First-principles data

Calculations on chalcopyrite MgP$_{2}$Sn with PET-OMAD-S (machine-learned potential) yield a mean atomic volume of 24.8 Å³/atom. Calculations on Ru2Co2Ni (space group P2/m) (-3% biaxial strain in the (001) plane, other dimensions held) with HSE06 yield an electronic density of states near the Fermi level (within about 0.2 eV) of 0.434 states/eV per atom, a spin polarization ratio near the Fermi energy of -0.55 % and a largest atomic spin magnetic moment of 2.211 μB. Calculations on CdLuAsS (space group R3m) (on the lattice of CdInAsS) with mBJ yield a calculated E$_{g}$^dir of 2.293 eV. Calculations on tetragonal BiS$_{4}$Sb$_{3}$Sc$_{4}$ (space group I4mm, #107) with HSE06 yield a mean atomic volume of 22.7 Å³/atom. Calculations on tetragonal P$_{2}$ScV$_{2}$Zr (space group I4mm, #107) with LDA yield an electronic density of states near the Fermi level (within about 0.2 eV) of 0.414 states/eV per atom. Measurements on Cu2ZnSnS4 (I-4) find a volume of 20.02 Å³/atom (293 K, diffraction). With r²SCAN+D3(BJ)-ATM, we obtain for Cu2ZnSnS4 (space group I-42m) a mean atomic volume of 19.6 Å³/atom. With SCAN+rVV10, we obtain for CsKLiSb (space group R3m) a mean atomic volume of 40.2 Å³/atom. Calculations on cubic Cs$_{2}$O$_{3}$Pb$_{2}$ (space group I2$_{1}$3, #199) with HSE06 yield a mean atomic volume of 27.6 Å³/atom.